DFT results

formula & symmetry & system & observed & theory & computed Eg [eV] \\
\hline
Ga₇AlN₈ (gallium aluminum nitride) & No. 156 & (0001) biaxial strain, ε = -2% & - & PBE & 2.15 \\
LaScAl2O6 & Imm2 & - & - & LDA & 3.67 \\
In₃GaP₄ (indium gallium phosphide) & No. 38 & - & In0.75Ga0.25P (P63mc): band gap = 1.6 eV (nanostructure, 10 K, photoluminescence assigned to band-to-band emission) & B3LYP & 1.81 \\
Rb₂Mg₂SbBi & No. 99 & same cell size and shape as K₂Mg₂SbBi & - & GW (G₀W₀@PBE) & 1.28 \\
RbNbSe3 & Amm2 & - & - & HSEsol & 0.22 \\
BiVO4 & P4/nbm & +0.8% uniaxial strain along [100] & - & PBEsol & 1.34 \\
Ni3S4 & Fd-3m & +3% uniaxial strain along [111], other dimensions held & - & r²SCAN & 0.00 \\
2H-GaAs & - & ε = -2.25% along [112̄0], all other strain components zero & unstrained GaAs (F-43m): band gap = 1.42 eV (300 K, bulk) & HSE06@PBE & 1.43 \\
ilmenite-type NaNbO₃ & - & - & NaNbO3 (Pbcm): band gap = 3.28 eV (approximate) & HSE06@PBE & 6.04 \\
perovskite CaTiO₃ & No. 62 & (001) biaxial strain, ε = +1% & unstrained CaTiO3 (orthorhombic, Pnma): band gap = 3.6 eV & LDA & 2.24 \\
MgFeTe₂ (magnesium iron telluride) & No. 156 & - & - & PBEsol & 0.00 \\
Tl₃AsS₃ & No. 160 & (112̄0) biaxial strain, ε = +2% & - & HSE06@PBE & 1.42 \\
beta-quartz GeO2 & P6222 & - & GeO2 (rutile, P42/mnm): band gap = 4.68 eV & HSE06@PBE & 5.19 \\
Na₃SbS₄ & No. 217 & shear strain of +6.75% between the [001] and [110] directions & - & HSE06@PBE & 2.93 \\
Hf₂Zr₃S₇Se₃ & No. 156 & (0001) biaxial strain, ε = -1.5% & - & PBE & 0.18 \\
intermetallic PdNi₆Al & No. 123 & - & - & PBE & 0.00 \\
Nb₂HfMoS₄Se₄ & - & freestanding sheet & - & HSEsol & 0.51 \\
intermetallic TiMoAl₂ & No. 47 & at 3 GPa & - & r²SCAN & 0.00 \\
Mo3O & P-31c & - & - & MS2 & 0.00 \\
Ba₂ZrTiO₆ (barium zirconium titanium oxide) & No. 123 & - & Ba2ZrTiO6 (alloy, Pm-3m): band gap = 3.3 eV (diffuse reflectance) & HSE03 & 3.37 \\
Ti₂Sn₂S₇Se & No. 156 & ε = +2.4% along [11̄00], all other strain components zero & - & LDA & 0.00 \\
half-Heusler VRuSb & - & - & - & HSE06+SOC & 1.05 \\
NaGaF₄ (sodium gallium fluoride) & No. 119 & - & - & HSE06@PBE & 6.89 \\
2H-GaS & - & (0001) biaxial strain, ε = +1.5% & unstrained GaS (P63/mmc): band gap = 2.5 eV & PBE+D3(BJ) & 1.30 \\
Cu₂NiSb (copper nickel antimonide) & No. 225 & - & - & PBEsol & 0.00 \\
Sb₂SSe₂ & No. 156 & at 3 GPa & Sb2SSe2 (alloy, Pnma): band gap = 1.25 eV (nanostructure, optical absorption) & HSE06 & 0.44 \\
intermetallic YAgSn & No. 189 & - & - & r²SCAN & 0.00 \\
intermetallic Mg₂LaPd₉ & No. 166 & - & - & PBEsol & 0.00 \\
ZrWC2 & P-6m2 & +2.4% biaxial strain in the (0001) plane, other dimensions held & - & PBEsol & 0.00 \\
Nb3Mo3Al2 & R32 & +1% biaxial strain in the (0001) plane & - & PBE & 0.00 \\
Li₅Cl₄Br & No. 71 & (010) plane strained biaxially by +2.4%, remaining dimensions unchanged & - & HSE06@PBE & 6.63 \\
BiScO3 & Pm-3m & on the lattice of BiRuO3 & - & PBEsol+U & 0.99 \\